First-principles data

Crystal  Space group  Functional  Result  measured
Sr4Sb2O9  P21/c  r²SCAN  mean Bader charge (Sr) 1.62 e; mean Bader charge (Sb) 2.99 e; mean Bader charge (O) -1.38 e  -
NiGaCr4Se8  F-43m, No. 216  r²SCAN  field gradient Vzz (Ni) -16.1 ×10²¹ V/m²; field gradient's asymmetry (Ni) 0.00; quadrupole coupling size (Ni) 63.2 MHz; highest NQR line (Ni) 31.6 MHz; field gradient Vzz (Ga) 0.79 ×10²¹ V/m²; field gradient's asymmetry (Ga) 0.00  -
Rb3CeNb2O8  P-3m1  r2SCAN+U  formation energy -2.89 eV per atom  -
C14H10ClNO2  P-1, No. 2  r2SCAN+rVV10  hole mass (along b) 4.4 m_e; hole mass (at 25° from the normal to the bc plane) 42 m_e  -
Rb2SrCaBr6  P2_1/c, No. 14  r2SCAN + spin-orbit coupling  r2SCAN gap with the coupling 5.25 eV  -
Mn2NiZnN  P4/mmm, No. 123  r²SCAN  nearest neighbours (Ni–N) 1.91 Å; nearest neighbours (Mn–N) 1.95 Å; nearest neighbours (Mn–Zn) 2.73 Å  -
BaCa2SnBr8  P2/m, No. 10  r2SCAN+rVV10  mean Bader basin volume (Ba) 28.0 Å³; mean Bader basin volume (Ca) 14.1 Å³; mean Bader basin volume (Sn) 23.5 Å³; mean Bader basin volume (Br) 42.1 Å³  -
KNaCeBr6  P42nm  r2SCAN + spin-orbit coupling  r2SCAN gap with the coupling 1.09 eV  -
NiMnV2O7  C2, No. 5  r2SCAN+U  energy above hull 24 meV/atom; density 4.05 g/cm³  -
Nb2Pt3  Immm, No. 71  r²SCAN  mean interband ε2 from 800 to 2500 nm 33  -
MgPtSi2  P2_1/m, No. 11  r²SCAN  elastic constant (C44) 65.4 GPa; elastic constant (C55) 30.8 GPa; elastic constant (C66) 21.4 GPa; elastic constant (C15) -0.5 GPa; elastic constant (C25) 9.9 GPa; elastic constant (C35) 15.2 GPa  -
CsTaSiS5  P-1  r2SCAN+rVV10 shifted to the HSE06 gap  refractive index at 589 nm (nearly perpendicular to the ac plane) 2.57; refractive index at 589 nm (at 18° from c) 2.74; refractive index at 589 nm (at 17° from a) 3.59  -
YRh5Sb2  Immm, No. 71  r²SCAN  interband ε2 (3 eV) 11; interband ε2 (5 eV) 7.4  -
Sc4Pt3Cu  Pm  r²SCAN  electrons per atom (filled shells, Sc 3d) 1.8; band centre from the Fermi level (filled shells, Sc 3d) -2.42 eV; electrons per atom (filled shells, Pt 5d) 9.0; band centre from the Fermi level (filled shells, Pt 5d) -3.76 eV; electrons per atom (filled shells, Cu 3d) 9.7; band centre from the Fermi level (filled shells, Cu 3d) -3.26 eV  -
LiBi2TaS6  R3, No. 146  r²SCAN  electrons per atom (filled shells, Bi 6s) 1.9; band centre from the valence band top (filled shells, Bi 6s) -10.12 eV; electrons per atom (filled shells, Bi 6p) 2.1; electrons per atom (filled shells, Ta 5d) 3.5; electrons per atom (filled shells, S 3p) 4.7; band centre from the valence band top (filled shells, S 3p) -2.41 eV  -
cubic Ba2BiTaO6  -  GW (G0W0 from r2SCAN)  calculated least direct gap 4.10 eV; quasiparticle weight at valence top 0.78; quasiparticle weight at conduction bottom 0.81; calculated band gap with spin-orbit coupling 3.42 eV; calculated least direct gap with spin-orbit coupling 3.42 eV  Ba2BiTaO6 (R-3): band gap 3.2 eV (film, 40 nm, optical absorption)